DFT results

TiPd₄Zn₃ (Im3̄m)
functional: r2SCAN meta-GGA
cell volume per atom: 14 Å³ per atom

langasite-type Ca₃Al₃NbSi₂O₁₄
functional: HSE06 hybrid DFT
cell volume per atom: 12 Å³ per atom

LiPaO3 (R-3c)
functional: r2SCAN meta-GGA
cell volume per atom: 13 Å³ per atom

Ni3Cu6Ag2Au2Al6 (Cmmm)
functional: r2SCAN meta-GGA
cell volume per atom: 13 Å³ per atom

KLi₃Mg₄V₄Si₁₆O₄₈ (P1̄)
functional: r2SCAN meta-GGA
cell volume per atom: 12 Å³ per atom

AlB2-type GdB₂
functional: r2SCAN meta-GGA
cell volume per atom: 12 Å³ per atom

Al₂GeO₅ (Pnma)
functional: r2SCAN meta-GGA
cell volume per atom: 11 Å³ per atom

HfPo₂O₆ (P4₂/mnm)
functional: r2SCAN meta-GGA
cell volume per atom: 15 Å³ per atom

ZnGa₂P₂S (Pmn2₁)
functional: r2SCAN meta-GGA
cell volume per atom: 20 Å³ per atom

WB2 (P-6m2)
functional: r2SCAN meta-GGA
cell volume per atom: 9 Å³ per atom
experiment: WB2 (P6/mmm): volume = 8.03 Å³/atom (diffraction)

Li8InO6 (R-3)
functional: r2SCAN meta-GGA
cell volume per atom: 9 Å³ per atom

Li₂AgSc₃S₆ (P31m)
functional: r2SCAN meta-GGA
cell volume per atom: 20 Å³ per atom

Ca6Bi2S9 (Cmcm)
functional: r²SCAN+rVV10
cell volume per atom: 24 Å³ per atom

Cs2Zr9Ru12Al5Sb2 (P-4m2)
functional: DFT (PBEsol)
cell volume per atom: 19 Å³ per atom

Ba₂Ge₃SiO₁₀ (Pc)
functional: HSE06 hybrid DFT
cell volume per atom: 16 Å³ per atom

CeCmO₄ (I4₁/amd)
functional: r2SCAN meta-GGA
cell volume per atom: 13 Å³ per atom

Y2ZnSe4 (Fd-3m)
functional: r²SCAN+rVV10
cell volume per atom: 27 Å³ per atom

KNaBa₂B₁₂Se₂ (I4̄m2)
functional: r2SCAN meta-GGA
cell volume per atom: 15 Å³ per atom

ScSe₃ (Cmcm)
functional: rev-vdW-DF2
cell volume per atom: 21 Å³ per atom

Nb₉Se₁₆ (P3̄m1)
functional: vdW-DF-cx
cell volume per atom: 21 Å³ per atom

YRh₂P₂ (I4/mmm)
functional: r2SCAN meta-GGA
cell volume per atom: 15 Å³ per atom

Si₃₁P₂Se₃₁S₃₂ (P1)
functional: optB86b-vdW
cell volume per atom: 25 Å³ per atom

Ti₄Ta₂O₁₃ (C2/m)
functional: r2SCAN meta-GGA
cell volume per atom: 13 Å³ per atom

Y₅Hf₃N₈ (P4/mmm)
functional: r2SCAN meta-GGA
cell volume per atom: 13 Å³ per atom

WSe (P6₃/m)
functional: r2SCAN meta-GGA
cell volume per atom: 25 Å³ per atom

Li₃AlAs₂ (Cmce)
functional: r2SCAN meta-GGA
cell volume per atom: 18 Å³ per atom

Zr2Ti2N3 (C2/m)
functional: r2SCAN meta-GGA
cell volume per atom: 12 Å³ per atom

KTiW₃Si₈N₁₆ (Amm2)
functional: r2SCAN meta-GGA
cell volume per atom: 12 Å³ per atom

AgCuMgSiTe₄ (Pc)
functional: r²SCAN+rVV10
cell volume per atom: 29 Å³ per atom

Y2Ti3O7S2 (Cmc21)
functional: r2SCAN meta-GGA
cell volume per atom: 15 Å³ per atom

MgAu2Cl4 (P2/m)
functional: r²SCANh
cell volume per atom: 28 Å³ per atom

FeTaSb₇(BF₄)₇F₃₆ (Pm)
functional: r²SCAN+rVV10
cell volume per atom: 13 Å³ per atom